PBEsol predicts that wurtzite CdTe [P63mc] has a theoretical band-gap energy of 0.68 eV. As measured, CdTe (P63mc) has a band gap of 1.47 eV (film, UV-Vis absorption).
HSE12 gives tetragonal LaCaTeSe [P4/mmm] (3 + 3 superlattice) a theoretical band-gap energy of 0.00 eV.
r2SCAN gives orthorhombic Zn2Ru2Y4BC [Pmma] (2 + 2 superlattice) a theoretical band-gap energy of 0.00 eV.
HSE06 gives monoclinic Sn4Ca4SrBa3 [Pm] a theoretical band-gap energy of 0.65 eV.
SOGGA11-X predicts that KRbCu2C4 [P4/mmm] (1 + 1 superlattice) has a theoretical band-gap energy of 4.87 eV.
WC predicts that Mg2ZnAl2 [P2/m] has a theoretical band-gap energy of 0.00 eV.
r2SCAN predicts that tetragonal ZnMgO2 [P4/mmm] (3 + 3 superlattice) has a theoretical band-gap energy of 2.51 eV. Measurements on Mg0.5Zn0.5O (alloy) find a band gap of 4.5 eV (film).
HSE06 predicts that rhombohedral Fe3Ti2As2 [R3m] has a theoretical band-gap energy of 1.76 eV.
PBEsol gives Ag2AlGaO4 [P-3m1] (1 + 1 superlattice) a theoretical band-gap energy of 1.07 eV.
PBEsol gives tetragonal IrCoTi8 [P4/m] (1 + 1 superlattice) a theoretical band-gap energy of 0.00 eV.
HSE06 gives monoclinic NbTaLu2O8 [C2] (1 + 1 superlattice) a theoretical band-gap energy of 5.34 eV.
r2SCAN predicts that Nb5V5Pd2 [Pmma] (2 + 2 superlattice) has a theoretical band-gap energy of 0.00 eV.
vdW-DF2 predicts that C15 V2Ta [Fd-3m] has a theoretical band-gap energy of 0.00 eV. Experimentally, it has a band gap of 0 eV (C-15, a metal, no gap).
LDA gives monoclinic SnNiSr [C2/m] a theoretical band-gap energy of 0.00 eV.
r2SCAN gives orthorhombic Al10IrCu [Pmmm] (1 + 1 superlattice) a theoretical band-gap energy of 0.00 eV.
TM gives hexagonal InCu6Ag [P-6m2] a theoretical band-gap energy of 0.00 eV.